compound, symmetry, case, theory, remark, result, experimental value
In2CaSiO6, Cc, -, LDA, -, computed band gap 2.13 eV, -
NiPt2PdGe2, P3m1, at 3 GPa, r2SCAN, -, D(E) averaged from about 0.2 eV below to about 0.2 eV above E_F 0.362 states/eV per atom, -
CsNa2Bi, Fm-3m, on the lattice of CsNa2Sb, LDA, -, computed direct band gap 0.318 eV, -
Y5O7, C2/m, +4.5% uniaxial strain along [010], WC, -, computed band gap 0.00 eV, -
cobalt, R-3m, -, PBEsol+SOC, -, net magnetic moment μ 1.59 μ_B/atom, "Co (hexagonal, P63/mmc): saturation moment per atom 1.715 μB (near 0 K)"
W6PtAl, Pm-3, -, MACE-MPA-0 (machine-learned potential), without LO-TO splitting, highest Γ-point phonon frequency 320 cm⁻¹, -
MgLu2HfO6, R3, -, DD-r2SCANH, -, computed direct band gap 7.382 eV; median photon energy of the optical transitions 12.33 eV, -
Ag3P11, Cm, -4.5% biaxial strain in the (001) plane, mTASK, -, average electron effective mass 0.47 m_0, -
Al6CuRu2, C2/m, C2/m order, optB88-vdW, doubtful: it includes the strain energy of another functional's geometry, total energy with respect to the Immm-ordered phase -1.445 meV per atom, -
IrLa2Ge, P2_1/m, -, SevenNet-0 (machine-learned potential), doubtful: it relaxed to a cell whose proportions differ from the given one's by over 8%, average volume per atom 26.3 Å3/atom, -
FePdO2, R-3m, on the lattice of PdCoO2, r2SCAN, -, D(E) averaged from about 0.2 eV below to about 0.2 eV above E_F 0.781 states/eV per atom; avg. Fermi velocity v_F 2.449 10⁵ m/s; spin polarisation of the electronic states near the Fermi level -7.61 %; maximum site-projected spin moment 2.577 Bohr magnetons, -
La2GeBr2, R-3m, on the lattice of La2SnBr2, r2SCAN+rVV10, -, average electron effective mass 0.54 m_0, -
GaYH4F2, I4/mmm, -, r2SCAN, -, average electron effective mass 0.85 m_0, -
Ga2Rh3Mn, P-3m1, spins 90° spiral, rev-vdW-DF2, doubtful, energy difference ΔE with respect to the FM-initialised solution 27.97 meV per Mn atom, -
GaAlO3, C2/c, -1.6% biaxial strain in the (001) plane, SOGGA, -, average electron effective mass 0.33 m_0, -
ordered Ga0.5Al1.5NAs, Cm, -0.5% biaxial strain in the (010) plane, r2SCAN, -, energy relative to the unstrained structure 0.529 meV per atom; avg. in-plane stress (+ = tension) -1.047 GPa, -
Nb3Sb, Pm-3n, +2% uniaxial strain along [001], r2SCAN, -, density 8.950 g/cm^3; ⟨d_NN⟩ 2.715 Å; shortest Sb–neighbor distance in the first coordination shell 2.940 Å; maximum first-shell Sb–neighbour separation r_max 2.992 Å; strain averaged over the two transverse directions -0.452 %, "unstrained Nb3Sb (β-W, Pm-3n): density 8.83 g/cm³"
CaRhSe3, Cmcm, +1% biaxial strain in the (001) plane, r2SCAN, -, maximum first-shell Rh–neighbour separation r_max 2.528 Å; ε_⊥ (normal to the (001) plane) -0.778 %, -
TlCuS2, P-4m2, -, B3LYP, -, average volume per atom 23.6 Å3/atom, TlCuS2 (I-42d): volume 21.87 Å³/atom (diffraction)
ordered EuMg0.25Zn0.75Ge, Imm2, -, HSE06, -, D(E) averaged from about 0.4 eV below to about 0.4 eV above E_F 0.143 states/eV per atom; spin polarisation of the electronic states near the Fermi level 51.95 %; maximum site-projected spin moment 6.952 Bohr magnetons, -
MgZrS2, P63/mmc, -, SOGGA11, doubtful: the gap is so narrow that the bands may be inverted, average electron effective mass 0.50 m_0, -
Rh8Fe2TaZrMg4, I4/mmm, -, r2SCAN, doubtful: it includes the strain energy of another functional's geometry, heat of formation -0.60 eV/atom, -
Sn4CuCo2Ni, C2/m, -, AM05, -, D(E) averaged from about 0.2 eV below to about 0.2 eV above E_F 0.643 states/eV per atom, -
MgPb3S4, P4/mmm, +2% biaxial strain in the (001) plane, optB86b-vdW, -, reciprocal of the direction-averaged inverse hole effective mass 0.143 m_0, -